{"compound": "FeCo2Pt2", "space_group": "I4/mmm, #139", "method": "WC", "remark": "doubtful: it includes the strain energy of another functional's geometry", "energy of formation [eV per atom]": 0.0}
{"compound": "TlSe-type InTe", "system": "shear strain of +6.75% between the [001] and [100] directions", "method": "DFT (PBEsol)", "energy relative to the unstrained cell [meV/atom]": 8.005, "shear stress [GPa]": 1.216}
{"compound": "fcc Cu", "method": "DFT (PBE)", "density of states within about 0.4 eV of the Fermi level [states/eV per atom]": 0.318}
{"compound": "ordered In0.5Ga1.5NAs", "space_group": "Pm, #6", "method": "WC", "density of states within about 0.2 eV of the Fermi level [states/eV per atom]": 0.122}
{"compound": "WZ AlAs", "system": "(0001) plane strained biaxially by +3%, remaining dimensions unchanged", "method": "DFT-LDA", "energy relative to the unstrained cell [meV/atom]": 21.61, "mean in-plane stress, positive in tension [GPa]": 4.900}
{"compound": "Lu2Zr2O7 pyrochlore", "method": "DFT (PBE)", "energy of formation [eV per atom]": -3.5}
{"compound": "Zn3Ga2O6", "space_group": "R3m", "system": "+3% shear strain between [11-20] and [1-100]", "method": "DFT-LDA", "hole mass (harmonic mean over directions) [m_e]": 0.871}
{"compound": "beta-Y2Si2O7", "space_group": "C2/m", "system": "+2% uniaxial strain along [001]", "method": "r2SCAN meta-GGA", "longest distance from O to its first shell of neighbours [Å]": 1.637, "mean transverse strain [%]": -0.662}
{"compound": "WPt", "space_group": "P4/mmm, #123", "system": "uniaxially strained by -1.5% along [110]", "method": "optB88-vdW", "lowest optical phonon at the zone centre (negative if imaginary) [cm⁻¹]": 97.14}
{"compound": "rutile TiO2", "space_group": "P4_2/mnm, #136", "method": "DFT (PBE)", "theoretical smallest direct gap [eV]": 1.859, "observed": "smallest direct gap = 3.2 eV (rutile)"}
{"compound": "LiOsGe2O6", "space_group": "Fm-3m", "method": "DFT (PBE)", "density of states within about 0.2 eV of the Fermi level [states/eV per atom]": 0.306}
{"compound": "NiAs-type IrSn", "space_group": "P6_3/mmc, #194", "method": "DFT (PBE)", "lattice constant a [Å]": 4.035, "lattice constant c [Å]": 5.656, "density [g/cm³]": 12.95, "mean distance to the nearest neighbour [Å]": 2.725, "shortest distance from Sn to its first shell of neighbours [Å]": 2.725, "longest distance from Sn to its first shell of neighbours [Å]": 2.725, "observed": "a = 3.99 Å (NiAs type)"}
{"compound": "ordered Ge0.25Si0.75O2", "space_group": "C2, #5", "method": "SevenNet-l3i5 (machine-learned potential)", "volume [Å³ per atom]": 15}
{"compound": "rhombohedral B4C", "method": "HSE06 hybrid DFT", "theoretical band gap [eV]": 2.5, "observed": "band gap = 2.09 eV (optical measurements)"}
{"compound": "ordered Hf0.5Zr0.25Ti0.25O2", "space_group": "P-42m, #111", "system": "uniaxially strained by -1.6% along [100]", "method": "MACE-MPA-0+D3(BJ) (machine-learned potential)", "volume [Å³ per atom]": 11}
{"compound": "ThCr2Si2-type BaPd2As2", "method": "DFT (PBEsol)", "density of states within about 0.2 eV of the Fermi level [states/eV per atom]": 0.434}
{"compound": "FeSi-type RuSi", "method": "DFT (PBE)", "remark": "doubtful", "bulk modulus [GPa]": 208}
{"compound": "SnPtS4", "system": "2D sheet, in-plane ε_xx = ε_yy = +3.6%", "method": "DFT (PBEsol)", "ionization potential [eV]": 6.3}
{"compound": "CsLuSn2O6", "space_group": "Amm2, #38", "system": "at 1.5 GPa", "method": "r2SCAN meta-GGA", "lattice constant a [Å]": 8.107, "lattice constant b [Å]": 5.752, "lattice constant c [Å]": 5.868, "density [g/cm³]": 7.784, "mean distance to the nearest neighbour [Å]": 2.143, "mean distance from the Sn site to its 4 nearest neighbours [Å]": 2.041}
{"compound": "TiSiO4", "space_group": "I-4", "method": "rigid-ion Morse (force field)", "remark": "without LO-TO splitting", "top optical phonon [cm⁻¹]": 1057}
{"compound": "CO2", "space_group": "C2/c", "method": "DFT (PBEsol)", "volume [Å³ per atom]": 8, "observed": "CO2 (Pa-3): volume = 14.82 Å³/atom (150 K, diffraction)"}
{"compound": "Heusler MnNi2Ge", "method": "r2SCAN meta-GGA", "remark": "without LO-TO splitting", "top optical phonon [cm⁻¹]": 252}
{"compound": "IrSi", "space_group": "P2_13, #198", "method": "DFT (PBEsol)", "longitudinal speed of sound in a polycrystal [km/s]": 5.366, "transverse speed of sound in a polycrystal [km/s]": 2.603, "elastic Debye temperature [K]": 368.3}
{"compound": "ScGe2SbS5", "space_group": "P3m1, #156", "method": "DFT-LDA", "remark": "doubtful: it includes the strain energy of another functional's geometry", "energy of formation [eV per atom]": -0.8}
{"compound": "D019 Mg3Sn", "method": "PET-OMat-S (machine-learned potential)", "energy of formation [eV per atom]": -0.1}
{"compound": "low quartz (SiO2)", "method": "DFT (PBEsol)", "theoretical smallest direct gap [eV]": 5.991, "observed": "SiO2 (P42/mnm): optical gap = 8.75 eV (single crystal, 290 K, optical absorption threshold)"}
{"compound": "ordered In0.5Ga0.5P0.5As0.5", "space_group": "P3m1, #156", "system": "shear strain of +3.6% between the [1-100] and [11-20] directions", "method": "DFT (PBE)", "mean distance to the nearest neighbour [Å]": 2.499, "shortest distance from P to its first shell of neighbours [Å]": 2.462, "longest distance from P to its first shell of neighbours [Å]": 2.583}
{"compound": "ordered Mg0.5Zn0.5S0.5Se0.5", "space_group": "P3m1, #156", "system": "under biaxial strain of +1% in the (0001) plane", "method": "HSE06@PBE", "theoretical smallest direct gap [eV]": 2.573}
{"compound": "La2TiBiO6", "space_group": "P4/mmm", "system": "at 5 GPa", "method": "r²SCAN+rVV10", "density of states at the Fermi level [states/eV per atom]": 0.435}
{"compound": "PbZnTe2", "space_group": "R-3m, #166", "method": "DFT (PBE)", "density of states within about 0.2 eV of the Fermi level [states/eV per atom]": 0.180, "mean Fermi velocity [10⁵ m/s]": 5.582}
{"compound": "ordered Ba0.5Sr0.5HfO3", "space_group": "P4/mmm, #123", "system": "under biaxial strain of -1.5% in the (001) plane", "method": "DFT (PBEsol)", "volume [Å³ per atom]": 14}
{"compound": "CoCu", "space_group": "P-6m2, #187", "system": "at the lattice parameters of CoPd", "method": "DFT (PBE)", "net moment [μB per atom]": 0.9}